Relaxed structures from a DFT study of 2H-WSe2 (P63/mmc) with F on 6.25% of the Se sites (2.0×10²¹ cm⁻³); bulk layered crystal, periodic array of neutral dopants, at the undoped r2SCAN+rVV10 lattice

They can include metastable forms, forms that only their symmetry keeps from distorting, and reference structures, such as a clean host or a free molecule. Many lattices were held, and may come from another functional.

A doped cell (1 F, 15 Se and 8 W atoms, net moment 1 μB), relaxed in r2SCAN+rVV10 on the undoped crystal's lattice:
24
Lattice="6.6001 0 0 3.3 5.7158 0 0 0 13.1509" pbc="T T T"
Se 1.648 0.954 1.648
Se 4.952 0.954 1.645
Se 3.301 3.81 1.644
Se 6.6 3.809 1.645
W 3.301 1.905 3.314
W 6.599 1.906 3.317
W 4.951 4.762 3.314
W 8.25 4.763 3.31
Se 4.949 0.948 4.985
Se 1.65 0.952 4.983
Se 3.297 3.812 4.982
Se 6.603 3.814 4.985
Se 3.275 1.947 8.182
Se 6.598 1.906 8.175
Se 4.901 4.764 8.182
F 7.916 4.956 8.486
W 4.92 0.922 9.823
W 1.654 0.95 9.844
W 6.612 3.852 9.823
W 3.384 3.762 9.942
Se 3.338 1.85 11.549
Se 6.569 1.923 11.469
Se 8.289 4.74 11.487
Se 5.017 4.757 11.549

A doped cell (W8Se15F, net moment 1 μB), relaxed in r2SCAN+rVV10 on the undoped crystal's lattice:
{"group": "P3m1", "cell": {"a": 6.6, "c": 13.151}, "sites": [["F", "1b", "1/3", "2/3", 0.6479], ["Se", "1a", 0, 0, 0.125], ["Se", "1a", 0, 0, 0.3787], ["Se", "1b", "1/3", "2/3", 0.8767], ["Se", "3d", 0.0006, 0.5003, 0.3788], ["Se", "3d", 0.3328, 0.1664, 0.6219], ["Se", "3d", 0.3388, 0.1694, 0.875], ["Se", "3d", 0.5001, 0.0002, 0.1249], ["W", "1a", 0, 0, 0.749], ["W", "1b", "1/3", "2/3", 0.2516], ["W", "3d", 0.0027, 0.5013, 0.7498], ["W", "3d", 0.3334, 0.1667, 0.2519]]}
